Q: What does BEEF-vdW give for RbAlF4 (No. 123)?
A: The formation energy from the elements is -3.48 eV per atom.

Q: What does DFT-LDA give for phenacite-type Ge3N4 (at p = 15 GPa)?
A: The orientationally averaged electronic relative permittivity εr,∞ is 4.744, the mean long-wavelength refractive index is 2.178 and the ne − no is 0.030.
Measurements on Ge3N4 (Fd-3m) at ambient pressure find a refractive index of 2.4 (Brillouin scattering combined with laser ultrasonics).

Task: estimate the DFT-LDA result for Pd4SiGe (Imma).
Answer: DOS near EF (about ±0.4 eV) 0.205 states/eV per atom

Task: estimate the GGA-PBEsol result for Cd2Br3Cl3 (No. 5) (at p = 1 GPa).
Answer: lattice parameter along the a axis 10.85 Å, lattice parameter c 7.328 Å, ρ_calc 4.189 g/cm^3, ⟨dNN⟩ 2.467 Å, shortest Cl–X distance (X in the first shell) 2.393 Å and distance from Cl to its farthest first-shell neighbor 2.497 Å

Q: What does GGA-PBEsol give for HfCrPt4 (No. 47) (remark: not the ground state; without LO-TO splitting)?
A: The highest phonon wavenumber at q = 0 (without LO–TO splitting) is 209 1/cm.

Task: estimate the HSE06 hybrid DFT result for In2Ga2P3Sb (No. 38).
Answer: calculated lowest direct band-gap energy E_dir 0.276 eV, polycrystalline shear modulus in the Voigt-Reuss-Hill approximation 38.31 GPa, polycrystalline Young's modulus (Hill) 96.58 GPa, ν (Hill average) 0.260, Vickers hardness (empirical model) 5.785 GPa and longitudinal acoustic velocity (polycrystalline average) 4.942 km s⁻¹

Q: What does MS-PBEl give for GeTe3 (No. 123)?
A: The average volume per atom is 29.4 Å³/atom.

Q: What does HSE12s give for BeHg3Se2Te2 (No. 25)?
A: The calculated lowest direct band-gap energy E_dir is 0.327 eV.

Q: What does vdW-DF2 give for As2S3 (No. 62)?
A: The formation energy from the elements is -0.20 eV per atom.
When As2S3 (α, orpiment, P21/c) is measured, the formation enthalpy is -85.8 kJ/mol (298.15 K).

Task: estimate the r2SCAN meta-GGA result for PbHg3ZnTe5 (No. 160).
Answer: harmonic average of the effective mass of holes over crystal directions 0.214 m0

Task: estimate the HSEsol result for TaPt2Ag (No. 139) (at the lattice parameters of HfPt2Ag).
Answer: lowest q = 0 optical phonon frequency ν_opt (minus sign if imaginary) 101.3 1/cm

Q: What does HSE06 hybrid DFT give for Fe6Ir2RhAu3 (No. 12)?
A: The magnetic moment per atom is 1.94 μB per atom.